| crystal | symmetry | case | theory | volume [Å³ per atom] | measured |
|---|---|---|---|---|---|
| Br2 Ho1 I1 | C2/m | - | r2SCAN+rVV10 | 36.7 | - |
| Cl3 Cr1 Tl1 | Pnma | - | r2SCAN+U+rVV10 | 24.3 | - |
| skutterudite YRu4P12 | - | - | r2SCAN+rVV10 | 15.3 | - |
| strontium metatantalate | P4/mmm | - | DFT-r2SCAN | 13.8 | SrTa2O6 (Pnma): volume = 13.12 Å³/atom (diffraction) |
| H2 Lu2 Se1 Te1 | P3m1 | - | DFT-r2SCAN | 17.1 | - |
| CsLu3O5 | Pmmm | - | r2SCAN+rVV10 | 16.5 | - |
| SrMg2As2 | I4/mmm | - | HSEsol | 23.8 | - |
| silver hexafluorotantalate | Fm-3m | - | DFT-PBE | 21.8 | AgTaF6 (P42/mcm): volume = 14.98 Å³/atom (diffraction) |
| B6 Ca3 Ni2 Rh7 | Cmmm | treated as non-magnetic | DFT-r2SCAN | 12.6 | - |
| Sn1 Ta1 Ti2 | P42/mmc | - | DFT-PBE | 18.3 | - |
| Pb5Mn3O12 | R3 | - | r2SCAN+U | 13.4 | - |
| Mg2 Mn1 N3 | Cmc21 | - | DFT-PBE | 12.0 | - |